Sr2NiSi2 (space group C2/m) by r2SCAN -> formation energy from the elements -0.45 eV per atom
trigonal Ti2AuB3 (space group #164) by r2SCAN -> formation energy from the elements -0.91 eV per atom
trigonal InNbBO3N (space group #143) by r2SCAN -> modulus of elasticity in shear 22 GPa, Young's modulus 56 GPa
triclinic Tl2Ba5Mn5(SO4)12(101) (space group #1) by r2SCAN+U -> surface energy per unit area 0.43 J m-2
Mg6ZnAlSbTe7 (space group Pma2) by HSE06 -> computed band gap 2.62 eV
orthorhombic Tl11AgSr12Br24Cl12 (space group #44) by r2SCAN+rVV10 -> formation energy from the elements -1.93 eV per atom
Hf2TiOs2Au2 (space group I4/mmm), (001) surface by r2SCAN (remark: on (001), next to Au) -> r2SCAN activation energy for H2O dissociation from the gas phase 1.39 eV, ΔE‡_diss(H2O*, r²SCAN) 1.59 eV, H2O dissociation TS energy (r2SCAN) 1.39 eV
tetragonal ordered MgSn0.6Si0.4P2 (space group #82) by HSE06 -> computed band gap with SOC 2.28 eV
Ti7AlBi2O2 (space group I4/mmm), (001) surface by r2SCAN -> E_vac − EF 3.69 eV
hexagonal BaAlSi (space group #187) by r2SCAN -> surface energy of the most stable facet and termination 0.57 J m-2, electron work function for the energetically most favorable surface orientation and termination 2.85 eV
Ca5Bi3 (space group P63/mcm) by r2SCAN+rVV10 -> Wulff-averaged surface energy 0.71 J m-2, dominant facet family's share of the equilibrium crystal shape (ECS) area 35 %, flatness of the equilibrium crystal habit 1.3, elongation of the crystal's equilibrium form 1, sphericity of the Wulff shape 0.95, 5 nm particle formation energy -0.858 eV per atom
orthorhombic Ta4SiB5 (space group #63) by r2SCAN -> modulus of elasticity in shear 220 GPa, Young's modulus 525 GPa
Li3Ru2IrAl6 (space group P-3m1), (11-20) surface by r2SCAN -> E_vac − EF 4.27 eV
tetragonal V2O5 (space group #129) by r2SCAN -> formation energy from the elements -2.44 eV per atom [measured: V2O5 (Pmmn): formation enthalpy = -1551 kJ/mol (powder, 298 K, standard enthalpy quoted from the CRC Handbook)]
BaLaPd4GeSi3 (space group P4/mmm), (113) surface by r2SCAN -> E_vac − EF 3.66 eV
W2Mo2C3 (space group Pmn21), (111) surface by r2SCAN -> surface energy per unit area 3.05 J m-2
Mg9Be (space group Pmmn), (511) surface by r2SCAN -> surface energy per unit area 0.69 J m-2
rhombohedral ScAl7O12(10-11) (space group #146) by r2SCAN -> surface energy per unit area 1.97 J m-2
orthorhombic BiAuO2 (space group #63) by r2SCANh -> formation energy from the elements -0.74 eV per atom
Hf3Si3As2Te (space group P4/nmm) by r2SCAN -> calculated density 8.53 g/cm3, energy above the convex hull of competing phases 14 meV/atom, E_coh 5.33 eV per atom, DOS at EF 0.26 per eV per atom
monoclinic GaMoO3 (space group #12) by r2SCAN+U -> calculated density 5.91 g/cm3, energy above the convex hull of competing phases -9 meV/atom
cubic PtGe2 (space group #225), dilute solid solution of phosphorus by r2SCAN -> dissolution energy of phosphorus 0.43 eV, heat of solution of phosphorus at its solubility limit 1.11 eV, V(cell with one P solute) − V(pristine cell) -1.9 Å^3, enthalpy of solution at saturation relative to that from the pure element 0.68 eV
cubic Bi3Al5O12 (space group #230) by r2SCAN -> formation energy from the elements -2.52 eV per atom
ZrTiO4 (space group P2/c), (110) surface by r2SCAN+rVV10 -> surface energy per unit area 0.99 J m-2